DFT results

[PET-OMat-S (machine-learned potential)] HfNiC2 (P4/nmm) (remark: without LO-TO splitting): highest-frequency Γ mode without LO–TO splitting = 1125 1/cm
[PET-MAD-S 1.6 (machine-learned potential)] ScCd2Zn (Fm-3m): volume per atom = 19.0 Å^3/atom
[PET-MAD-S 1.6 (machine-learned potential)] YPd2Ge2 (I4/mmm): E_form = -0.83 eV/atom
[AM05] B2 TiRu (Pm-3m): reflectance R at λ = 589 nm = 61.61 %, n(589 nm) = 5.761, optical extinction coefficient at a wavelength of 589 nm = 3.784, n(193 nm) = 0.852, optical extinction coefficient at a wavelength of 193 nm = 2.884
[DFT-PBEsol] MnIr8 (I4/mmm): computed band gap = 0.00 eV
[PET-OMat-S (machine-learned potential)] In6N2P3Sb (Pm), +0.5% biaxial strain in the (010) plane: volume per atom = 24.0 Å^3/atom
[rSCAN] TiNbAlC (P-6m2): computed band gap = 0.00 eV
[DFT-PBEsol] Pb4MnSe2Te3 (I4mm), +1.2% biaxial strain in the (001) plane (remark: not the ground state): volume per atom = 30.2 Å^3/atom
[DFT-r2SCAN] Mo5Al2C3 (R-3m), on the lattice of V5Al2C3: average nearest-neighbor distance = 2.171 Å, average distance from the Mo site to its first coordination shell = 2.073 Å
[r2SCAN+rVV10] CSe2 (Cmce): median optical transition energy = 3.570 eV
[DFT-PBEsol] FePd2Se2 (Ibam), -2.4% uniaxial strain along [010], other dimensions held: electronic density of states near the Fermi level (within about 0.2 eV) = 0.499 states/eV per atom, largest on-site spin moment = 0.000 μ_B, strain energy = 6.583 meV/atom, uniaxial stress (tension positive) = -6.240 GPa
[DFT-HSE06] BaCa2GaO4F (I4/mcm): cell length a = 6.657 Å, lattice parameter c = 11.15 Å, theoretical density = 4.976 g/cm³, average nearest-neighbor distance = 2.134 Å
[DFT-r2SCAN] MgCdHg2S4 (Pmm2): volume per atom = 25.0 Å^3/atom
[r2SCAN+rVV10] MoReTe4 (P-6m2), at 4 GPa: computed band gap = 0.00 eV
[PBEsol+SOC] Y3FeAl5 (P-62m) (remark: not the ground state): net magnetization = 0.14 μ_B/atom
[DFT-HSE06] Hf4Si2CN (P-3m1): C33 = 329.1 GPa, C44 = 148.1 GPa, ν_VRH = 0.248, longitudinal sound velocity v_l (polycrystalline) = 5.478 km s⁻¹, v_t (polycrystal) = 3.170 km s⁻¹, θ_D from elastic constants = 424.0 K
[DFT-r2SCAN] Ir3P2 (P-4m2): electronic density of states near the Fermi level (within about 0.2 eV) = 0.597 states/eV per atom
[mBJ] Pb3Hg2S5 (C2/m): computed lowest direct band-gap energy E_dir = 1.574 eV
[DFT-PBEsol] gupeiite (Fe3Si), +2.4% uniaxial strain along [001]: electronic density of states near the Fermi level (within about 0.2 eV) = 0.909 states/eV per atom, ⟨v_F⟩ = 2.143 10⁵ m/s, degree of spin polarisation around E_F = 12.68 %, largest on-site spin moment = 2.489 μ_B, strain energy = 3.135 meV/atom, uniaxial stress (tension positive) = 3.727 GPa; vs observed: unstrained Fe3Si (DO3, Fm-3m): ordered moment 2.2 μB (for Fe, B site)
[MACE-MPA-0 (machine-learned potential)] Mg2ScTaO6 (R3) (remark: without LO-TO splitting): highest-frequency Γ mode without LO–TO splitting = 758 1/cm
[HSE06+D3] CH3SiNO (Pnma), -2% biaxial strain in the (001) plane: computed lowest direct band-gap energy E_dir = 7.203 eV, strain energy = 0.721 meV/atom, average in-plane stress (tensile positive) = -0.287 GPa
[M06-SX] Zr3Cr2C2N3 (I4mm): largest on-site spin moment = 3.319 μ_B
[LAK] Hf4Rh4Sb3As (P-43m): computed lowest direct band-gap energy E_dir = 1.319 eV
[DFT-PBEsol] Ru3Co3Ni (I4mm): electronic density of states near the Fermi level (within about 0.2 eV) = 1.363 states/eV per atom, degree of spin polarisation around E_F = -18.71 %, largest on-site spin moment = 1.204 μ_B
[PET-OMat-S (machine-learned potential)] BaMgZnGa2 (F222): E_form = -0.33 eV/atom
[PET-OMAD-S (machine-learned potential)] HfFeAl5 (P4/mmm), at 2.5 GPa: volume per atom = 15.4 Å^3/atom
[rVV10] ZrSPo (Pnma): bulk modulus = 29 GPa
[r2SCAN+D3(BJ)] C3H6N8 (P-1), +1% biaxial strain in the (001) plane: volume per atom = 8.5 Å^3/atom; vs observed: unstrained C3H6N8 (P-1): volume 8.57 Å³/atom (150 K, diffraction)
[MS-B86bl] RbCuGaF6 (P312): E_form = -2.20 eV/atom
[HSEsol] CrCoPt6 (P4mm), -2% biaxial strain in the (001) plane: electronic density of states near the Fermi level (within about 0.4 eV) = 0.617 states/eV per atom, largest on-site spin moment = 3.494 μ_B
[rMS-RPBEl] AgPAsN (C2), C2 order with 36% unlike pairs (remark: doubtful: the cells may differ in a second way, such as a distortion that only some of them made, so their differences needn't come from the stated change): computed band gap = 0.00 eV
[mTASK] HfV2WO10 (P4) (remark: doubtful: the cell's symmetry or starting geometry may have kept it from a lower structure): E_onset (α = 10 μm⁻¹) = 3.878 eV